* In3S4 in Fd-3m, under biaxial strain of +2% in the (001) plane, other dimensions fixed: PBEsol density of states N(E) averaged over approximately EF ± 0.4 eV 0.336 states/eV per atom, average in-plane stress (tensile positive) 2.325 GPa
* Y3AsO6 in R-3: r2SCAN (remark: doubtful) harmonic mean of the directional hole effective masses 2.447 m_0
* NbNi3 in Pmmn, -3% strain applied along the [100] axis: optB88-vdW volume 12.2 A^3/atom [measured: unstrained NbNi3 (Pmmn): volume 12.32 Å³/atom (diffraction)]
* 1T-NbS2 in P-3m1, -2.4% strain applied along the [1-100] axis: r2SCAN+D3(BJ) density of states N(E) averaged over approximately EF ± 0.2 eV 0.546 states/eV per atom, mean Fermi velocity ⟨vF⟩ 4.855 10⁵ m/s, total energy per atom referenced to zero strain 5.483 meV/atom, applied uniaxial stress (σ > 0 for tension) -3.910 GPa
* Y4GeSe3 in P2/c: r2SCAN density of states N(E) averaged over approximately EF ± 0.4 eV 0.338 states/eV per atom
* orthorhombic Bi2S3, external pressure of 6 GPa: r2SCAN+D3(BJ) distance from S to its farthest first-shell neighbor 2.896 Å, volume change -10.63 %
* CdTeO4 in Pmn21: MACE-MPA-0 (machine-learned potential) ΔHf -1.07 eV/atom
* Pb3CdSeTe3 in Cm, biaxial ε∥ = +2%, (001) plane: PBEsol (remark: doubtful) harmonic mean of the directional hole effective masses 0.207 m_0
* CsCl-type PbTe, external pressure of 3 GPa: HSE06 density of states N(E) averaged over approximately EF ± 0.2 eV 0.458 states/eV per atom, mean Fermi velocity ⟨vF⟩ 7.304 10⁵ m/s
* Ta8Ru3Zn in P4/mmm, external pressure of 8 GPa: r2SCAN density of states N(E) averaged over approximately EF ± 0.4 eV 0.686 states/eV per atom
* BaTiPb2O6 in F-43m: EV93 (remark: doubtful) harmonic mean of the directional hole effective masses 1.791 m_0
* Ni5CuSi4 in P4/mmm: r2SCAN density of states N(E) averaged over approximately EF ± 0.2 eV 0.321 states/eV per atom